Compound, Symmetry, System, Functional, Remark, Calculated minimum direct energy gap [eV], experiment
ordered In0.5Ga0.5P0.5As0.5, P-4m2, -, PBE, -, 0.194, -
Li2SnF6, P-31m, -, PBE, -, 5.330, -
ordered CdS0.5Se0.5, P3m1, -, PBEsol, -, 0.579, -
Ca2SrP2O8, R-3m, -, PBEsol, -, 5.455, -
β-Zn2V2O7, -, "uniaxial strain ∥ [100]: -3.6%, transverse dimensions constant", LDA, -, 1.789, -
B2 In1 N3, Cm, under +1.5% shear between [100] and [010], PBE, -, 2.502, -
LuPO4, P6222, on the lattice of CePO4, PBE0, -, 7.154, unstrained LuPO4 (I41/amd): optical gap = 8.6 eV (host exciton creation energy)
Al1 As1 In2 P2, Cm, -, GW (G₀W₀@PBE), -, 1.562, -
PbCdS2, P3m1, on the lattice of PbCdSe2, HSE06, -, 2.359, -
cubic SnTiO3, Pm-3m, -, HSE06, -, 2.042, -
O2 Ti1, P4_2/nmc, constrained to the HfO2 lattice, optB88-vdW, -, 2.130, "unstrained O2 Ti1 (anatase, I41/amd): smallest direct gap = 3.5 eV"
BiInGa2O6, R3, -, PBE0, -, 4.706, -
Hf1 O4 Sn1, Cmmm, uniaxial [100] strain of +2%, GLLB-SC, -, 4.388, -
As1 O4 Sb1, Pnna, -, r²SCAN, -, 2.855, -
cubic perovskite CsCdF3, -, -, HSE06+D3(BJ), -, 6.361, -
rock-salt BaTe, Fm-3m, -, GW (G₀W₀@PBEsol), -, 3.042, -
ordered Si0.1Ge0.9, R3m, -, HSE06, "doubtful: the step to a band edge, which was taken from another method's bands, may not hold here", 0.915, -
Al1 Ga2 P3, P3m1, -, LDA, -, 1.877, -
ordered CuGa0.5In0.5Se2, I-4, -, PBE0, -, 1.694, -
AlGa3P4, P-43m, +2.4% biaxial strain in the (001) plane, HSE06@PBE, -, 1.990, -
InAl5Sb6, C222, +1.2% uniaxial strain along [100], HSE06@PBE, -, 1.710, -
Bi1 F6 K1, P4_2/mcm, 2 GPa, HSE06@PBE, -, 5.249, -
Hg2 O3 Te1, Pma2, 0.5 GPa, r²SCAN+D3(BJ), -, 2.637, -
In2O3, R3m, -, PBEsol, -, 0.895, "In2O3 (cubic bixbyite, Ia-3): optical gap = 3.75 eV"